chalcopyrite AlCuS2 / LAK / cell volume per atom 19.1 Å³ per atom [observed: volume = 18.38 Å³/atom (diffraction)]
MnO4S [Cmcm] / HSE06+D3 (remark: D3 may have made this false) / cell volume per atom 11.8 Å³ per atom [observed: volume = 12.09 Å³/atom (diffraction)]
cubic CsSnCl3 [Pm-3m] / HSE06 / cell volume per atom 35.1 Å³ per atom [observed: volume = 33.35 Å³/atom (diffraction)]
half-Heusler ErPdSb / r²SCAN0 / cell volume per atom 22.8 Å³ per atom
CdI2-type MgI2 [P-3m1] / r2SCAN / cell volume per atom 36.3 Å³ per atom [observed: volume = 34.18 Å³/atom (150 K, diffraction)]
AsSeI [P21/c] / rev-vdW-DF2 / cell volume per atom 29.1 Å³ per atom [observed: volume = 30.09 Å³/atom (diffraction)]
SmScO3 [Pnma] / PBEsol / cell volume per atom 12.5 Å³ per atom [observed: volume = 12.70 Å³/atom (diffraction)]
perovskite F3MnRb [Pm-3m] / HSEsol / cell volume per atom 14.8 Å³ per atom
2H-S2Sn / vdW-DF2 / cell volume per atom 25.7 Å³ per atom
CuIn3K2Se6 [C2/c] / vdW-DF2 / cell volume per atom 32.3 Å³ per atom [observed: volume = 28.88 Å³/atom (293 K, diffraction)]
Ge2MnNa2Se6 [I4/mcm] / MS2 / cell volume per atom 26.3 Å³ per atom [observed: volume = 26.19 Å³/atom (153 K, diffraction)]
GeNa2S4Sr [R3c] / r2SCAN / cell volume per atom 23.3 Å³ per atom [observed: volume = 23.15 Å³/atom (296 K, diffraction)]
orthorhombic PSi / HSE06 / cell volume per atom 23.2 Å³ per atom [observed: volume = 20.64 Å³/atom (293 K, diffraction)]
Rh3Sc [Pm-3m] / AM05 / cell volume per atom 14.4 Å³ per atom [observed: volume = 14.81 Å³/atom (diffraction)]
cubic Cu3N / r2SCAN / cell volume per atom 13.6 Å³ per atom [observed: volume = 13.87 Å³/atom (diffraction)]
AgI [F-43m] / r²SCAN+rVV10 / cell volume per atom 34.6 Å³ per atom [observed: volume = 34.31 Å³/atom (diffraction)]